First-principles data

- GaAl₂N₃ [I4/mmm]: HSE06+BSE exciton binding energy (lowest direct state) 0.314 eV, lowest bright exciton energy 4.626 eV, real part of the complex refractive index at 589 nm with excitonic effects 2.370; vs experiment: GaAl2N3 (alloy, P63mc): refractive index = 2.176 (film, in the basal plane, prism coupling at 632.8 nm)